Ge1 Li2 Zn1 (space group F-43m) was studied in DFT-r2SCAN, where its modulus of rigidity (G) equals 49 GPa and its Young's modulus E equals 114 GPa.

Within DFT-PBE, B6 Be4 Ca2 Ge3 (space group P4/mmm) is found to have a modulus of rigidity (G) of 52 GPa and a Young's modulus E of 132 GPa.

Within DFT-r2SCAN, Cl2 F4 Pb1 Rb2 (space group I4/mmm) is found to have a modulus of rigidity (G) of 3 GPa and a Young's modulus E of 10 GPa.

Ir2 Ni2 Re1 W1 (space group P2<sub>1</sub>/m) was studied in DFT-r2SCAN, where its modulus of rigidity (G) equals 139 GPa and its Young's modulus E equals 366 GPa.

Bi2 Mg2 Sr1 (space group P-3m1) was studied in DFT-r2SCAN, where its modulus of rigidity (G) equals 26 GPa and its Young's modulus E equals 62 GPa.

Be3 Cu1 Ta2 (space group R-3m) was studied in DFT-r2SCAN, where its modulus of rigidity (G) equals 101 GPa and its Young's modulus E equals 256 GPa.

Within r2SCAN+rVV10, Cu2 K1 Na1 O4 (space group Pmmn) is found to have a modulus of rigidity (G) of 21 GPa and a Young's modulus E of 56 GPa.

Within DFT-r2SCAN, CaBeO2 (space group P3121) is found to have a modulus of rigidity (G) of 86.2 GPa and a Young's modulus E of 216 GPa.

As1 B1 Zr2 (space group R-3m) was studied in DFT-r2SCAN, where its modulus of rigidity (G) equals 83 GPa and its Young's modulus E equals 209 GPa.

Within DFT-r2SCAN, NaAl(CO3)2 (space group R3) is found to have a modulus of rigidity (G) of 40 GPa and a Young's modulus E of 100 GPa.

Within DFT-r2SCAN, Sb1 Sn1 Ti2 (space group P-6m2) is found to have a modulus of rigidity (G) of 47 GPa and a Young's modulus E of 121 GPa.

Cu1 Mg1 (space group Pm-3m) was studied in DFT-r2SCAN, where its modulus of rigidity (G) equals 42 GPa and its Young's modulus E equals 106 GPa.

As measured, TiCo (Pm-3m) has a shear modulus of 54 GPa and a Young's modulus of 143 GPa. B2 TiCo was studied in DFT-r2SCAN, where its modulus of rigidity (G) equals 90 GPa and its Young's modulus E equals 227 GPa.

Within DFT-r2SCAN, HfCrB4 (space group Cmmm) is found to have a modulus of rigidity (G) of 224 GPa and a Young's modulus E of 521 GPa.

Ni5CuB4 (space group C2/m) was studied in DFT-PBE, where its modulus of rigidity (G) equals 91 GPa and its Young's modulus E equals 240 GPa.

As2 Ba1 Ga2 (space group P2<sub>1</sub>/c) was studied in r2SCAN+rVV10, where its modulus of rigidity (G) equals 28 GPa and its Young's modulus E equals 69 GPa.